Calculated properties

When HgZn3Te4 (space group Amm2) is calculated with DFT-LDA, the cell volume per atom is 28.9 Å³/atom.
When monoclinic CrBr₂ (space group C2/m) (P = 6 GPa) is calculated with r²SCAN+rVV10 (remark: not the ground state), the cell volume per atom is 22.4 Å³/atom.
When Cd2SnGeAs4 (space group Fmm2) is calculated with PET-OMat-S (machine-learned potential), the cell volume per atom is 28.0 Å³/atom.
We ran PET-MAD-S 1.6 (machine-learned potential) on hexagonal CuTe (space group P6₃/mmc) and found that its cell volume per atom is 25.0 Å³/atom. Experiment gives CuTe (Pmmn) a volume of 22.45 Å³/atom (diffraction).
We ran r²SCAN on trigonal Si₂CGe (space group P3m1) (uniaxially strained by -3.6% along [0001]) and found that its cell volume per atom is 14.9 Å³/atom.
When Cr4TiCN4 (space group P3m1) is calculated with SevenNet-l3i5 (machine-learned potential), the cell volume per atom is 8.6 Å³/atom.
When rhombohedral NbRu (space group R3̄m) is calculated with PET-MAD-S 1.6 (machine-learned potential) (remark: doubtful: it relaxed to a cell whose proportions differ from the given one's by over 8%), the cell volume per atom is 16.1 Å³/atom. Experiment gives NbRu (P4/mmm) a volume of 15.21 Å³/atom (diffraction).
We ran CHGNet 0.3.0 (machine-learned potential) on trigonal TaWTi₂N₄ (space group P3m1) and found that its cell volume per atom is 10.2 Å³/atom.
We ran GGA-PBE on bridgmanite (MgSiO₃) (space group Pnma) and found that its cell volume per atom is 8.4 Å³/atom. Experimentally, it has a volume of 8.13 Å³/atom (diffraction).
When β-HgS (space group F4̄3m) is calculated with r²SCAN (remark: doubtful), the cell volume per atom is 26.3 Å³/atom. Experimentally, it has a volume of 25.05 Å³/atom (diffraction).
When cubic Ti (space group Fm3̄m) is calculated with SevenNet-l3i5 (machine-learned potential), the cell volume per atom is 17.3 Å³/atom. As measured, Ti (P63/mmc) has a volume of 17.66 Å³/atom (diffraction).
When tetragonal CsYTi₂O₆ (space group P4/mmm) (P = 10 GPa) is calculated with MACE-MPA-0 (machine-learned potential), the cell volume per atom is 11.8 Å³/atom.
We ran PBEsol+D3(BJ) on hexagonal ordered AlSe₀.₅S₀.₅ (space group P6̄m2) ((0001)-plane biaxial strain: +3%) and found that its cell volume per atom is 22.8 Å³/atom.
When Hf4ZrN5 (space group Immm) (+0.5% biaxial strain in the (001) plane) is calculated with r²SCAN, the cell volume per atom is 11.7 Å³/atom.
When rhombohedral La₄Hf₃O₁₂ (space group R3̄) is calculated with GGA-PBE, the cell volume per atom is 13.9 Å³/atom.
We ran GGA-PBE on orthorhombic ordered AlSb₀.₇₅As₀.₂₅ (space group Amm2) ((001)-plane biaxial strain: +0.8%) and found that its cell volume per atom is 28.7 Å³/atom.